1. tetragonal ZnCa₂N₂ (I4/mmm, tetragonal), (001) plane strained biaxially by +1.6%: GLLB-SC calculated smallest direct gap 2.551 eV [experimental value: unstrained ZnCa2N2 (crystalline ZnCa2N2, I4/mmm): smallest direct gap = 1.9 eV (powder)]
2. monoclinic Ge₅Si₃ (Cm, monoclinic), uniaxial [100] strain of +4.5%, laterally clamped: HSE06@PBE calculated smallest direct gap 1.061 eV
3. monoclinic InB₅N₆ (Cm, monoclinic): rev-vdW-DF2 calculated smallest direct gap 0.718 eV
4. Mo4SSe7 (P3m1), +1% biaxial strain in the (0001) plane, other dimensions held: PBE calculated smallest direct gap 0.917 eV
5. ZnTe, (110) plane strained biaxially by +1.5%: GW (G₀W₀@PBE) calculated smallest direct gap 2.042 eV [experimental value: unstrained ZnTe (sphalerite, F-43m): band gap = 2.25 eV (at Γ)]
6. Sb₂OTe₂, two-dimensional crystal, biaxial in-plane strain ε = +1.5%: HSE06@PBE calculated smallest direct gap 1.741 eV
7. Mo4SSe5Te2 (P3m1), P3m1 order with 4% unlike pairs: PBE0@PBE calculated smallest direct gap 1.867 eV
8. rhombohedral InGaPSb (R3m, rhombohedral): PBE (remark: doubtful: the gap is so narrow that the bands may be crossed or inverted) calculated smallest direct gap 0.026 eV